Computed values

tetragonal InGaN$_{2}$ (P$\bar{4}$m2) by GW (G0W0 from PBE) → calculated energy band gap 0.70 eV [measured: In0.5Ga0.5N (alloy, wurtzite, P63mc): band gap = 1.75 eV (film, 295 K, optical absorption)]
orthorhombic NbMo$_{3}$Se$_{8}$ (Pmm2), -3% uniaxial strain along [001] by r2SCAN+D3(BJ) → D(E) averaged from about 0.4 eV below to about 0.4 eV above E$_{F}$ 0.262 states/eV per atom, total energy per atom referenced to zero strain 9.925 meV per atom, axial stress under uniaxial loading (tensile positive) -5.121 GPa
monoclinic TiSiCO$_{6}$ (P2) by DFT-PBE → volume per atom 13.6 A^3/atom
tetragonal ZrO$_{2}$, +3.6% uniaxial strain along [110], other dimensions held by DFT-PBEsol → total energy per atom referenced to zero strain 19.19 meV per atom, axial stress under uniaxial loading (tensile positive) 15.53 GPa
W$_{2}$ZrS$_{3}$Se$_{3}$, nanosheet by vdW-DF → calculated energy band gap 0.32 eV
tetragonal CaPbHf$_{2}$O$_{6}$ (P4/mmm) by MACE-MPA-0 (machine-learned potential) → volume per atom 14.1 A^3/atom
Pt3NiV2Si2 (Pm) by DFT-PBEsol → volume per atom 13.7 A^3/atom
TiSiO4 (P2), +3.6% biaxial strain in the (001) plane by DFT-PBE → volume per atom 17.4 A^3/atom
trigonal Ge$_{3}$Si (P$\bar{3}$m1) by hybrid DFT (HSE06) → calculated energy band gap 0.72 eV
monoclinic HfSiO$_{4}$ (C2), at 3 GPa by DFT (LDA) → D$_{calc}$ 5.523 g cm⁻³, ⟨d$_{NN}$⟩ 1.693 Å, average distance from the Hf site to its 4 nearest neighbors 1.987 Å [measured: HfSiO4 (tetragonal, I41/amd) at ambient pressure: density = 7 g/cm³ (298 K)]
hexagonal SrIn$_{2}$As$_{2}$ (P6$_{3}$/mmc), -3.6% uniaxial strain along [11-20], other dimensions held by DFT (r2SCAN) (remark: without LO-TO splitting) → top zone-centre optical mode 219 cm-1
cubic Ir$_{3}$Al (Pm$\bar{3}$m) by rev-vdW-DF2 → volume per atom 14.2 A^3/atom